DFT results

formula; space group; case; lab value; theory; result
ScGe2SbTe5; P3m1; Ga substituting for Ge (site 1 of 2), 1 in 8; -; rVV10; "a-axis length 4.278 Å; lattice parameter c 17.34 Å; ⟨dNN⟩ (dopant site, 6-fold coordination) 3.080 Å; lattice volume change on a per-atom basis 0.038 %"
Zn2SiO4-II; -; B_{Si}, 1 in 4; -; PBE; "a-axis length 7.067 Å; lattice parameter c 6.427 Å; ⟨dNN⟩ (dopant site, 4-fold coordination) 1.493 Å; lattice volume change on a per-atom basis -2.969 %"
Ba4Ta2O9; P63/m; -; a = 6.189, c = 16.128 Å (diffraction); PBEsol; "a-axis length 6.078 Å; lattice parameter c 16.55 Å"
CoNiCu4; R-3m, no. 166; -; -; PBE; "a-axis length 3.900 Å; lattice parameter c 19.11 Å"
CaN2; I4/mmm, no. 139; -; a = 3.575, c = 5.984 Å (298 K, powder X-ray diffraction); r2SCAN; "a-axis length 3.578 Å; lattice parameter c 5.968 Å; theoretical density 2.959 g cm⁻³; average nearest-neighbor distance ⟨dNN⟩ 1.621 Å; shortest nearest-neighbor distance 1.253 Å"
spinel CdCr2O4; -; Ga_{Cd}, 1 in 4; -; r2SCAN; "a-axis length 8.587 Å; ⟨dNN⟩ (dopant site, 4-fold coordination) 1.927 Å; lattice volume change on a per-atom basis -1.723 %"
NiAs-type CrSb; P63/mmc, no. 194; -; a = 4.108, c = 5.44 Å (NiAs type), density 7.11 g/cm³; PBE; "a-axis length 4.016 Å; lattice parameter c 5.860 Å; theoretical density 7.051 g cm⁻³; average nearest-neighbor distance ⟨dNN⟩ 2.743 Å; shortest nearest-neighbor distance 2.743 Å"
YAgTe2; P-421m, no. 113; -; a = 7.149, c = 4.593 Å (low-temperature tetragonal, powder XRD), density 6.45 g/cm³ (tetragonal, AgGdTe2 type, X-ray); PBEsol; "a-axis length 6.902 Å; lattice parameter c 4.702 Å; theoretical density 6.701 g cm⁻³; average nearest-neighbor distance ⟨dNN⟩ 2.882 Å; shortest nearest-neighbor distance 2.856 Å"
ordered In0.25Ga0.75N; Pm, no. 6; -; -; PBE; "a-axis length 5.381 Å; cell length b 3.299 Å; lattice parameter c 5.749 Å"
MgAl2H8; P-3m1, no. 164; -; a = 5.199, c = 5.858 Å (powder X-ray diffraction), density 1.1 g/cm³; r2SCAN+D3(BJ); "a-axis length 5.189 Å; theoretical density 1.077 g cm⁻³; average nearest-neighbor distance ⟨dNN⟩ 1.629 Å; mean interlayer d-spacing 5.711 Å"
BaAgAs; P63/mmc, no. 194; -; a = 4.607, c = 8.915 Å (powder XRD); r2SCAN; "a-axis length 4.626 Å; lattice parameter c 9.003 Å; theoretical density 6.372 g cm⁻³; average nearest-neighbor distance ⟨dNN⟩ 2.945 Å; shortest nearest-neighbor distance 2.671 Å"
ScNbPTe2; R3m, no. 160; -; -; PBE+D3(BJ); "a-axis length 3.656 Å; lattice parameter c 28.84 Å; theoretical density 6.326 g cm⁻³; average nearest-neighbor distance ⟨dNN⟩ 2.657 Å; mean interlayer d-spacing 9.615 Å"
Li2NbOsO6; R-3, no. 148; -; -; PBEsol; "a-axis length 5.139 Å; lattice parameter c 13.61 Å"
ordered Ba0.5Sr0.5RuO3; Amm2, no. 38; N_{O} (site 2 of 4), 1 in 18; -; PBE; "a-axis length 7.540 Å; cell length b 3.282 Å; lattice parameter c 10.48 Å; ⟨dNN⟩ (dopant site, 2-fold coordination) 1.780 Å; lattice volume change on a per-atom basis 0.334 %"
Si3CGe2; P3m1, no. 156; N_{C}, under +2.25% of biaxial strain in the (0001) plane (on the ordered crystal's own axes), 1 in 4; -; PBEsol; "a-axis length 3.724 Å; lattice parameter c 9.012 Å; d_avg (doped site to nearest atom) 1.674 Å; lattice volume change on a per-atom basis 0.184 %"
TiPtNiAl3; Amm2, no. 38; -; -; PBEsol; "a-axis length 3.685 Å; cell length b 3.880 Å; lattice parameter c 11.70 Å; theoretical density 7.593 g cm⁻³; average nearest-neighbor distance ⟨dNN⟩ 2.632 Å; shortest nearest-neighbor distance 2.609 Å"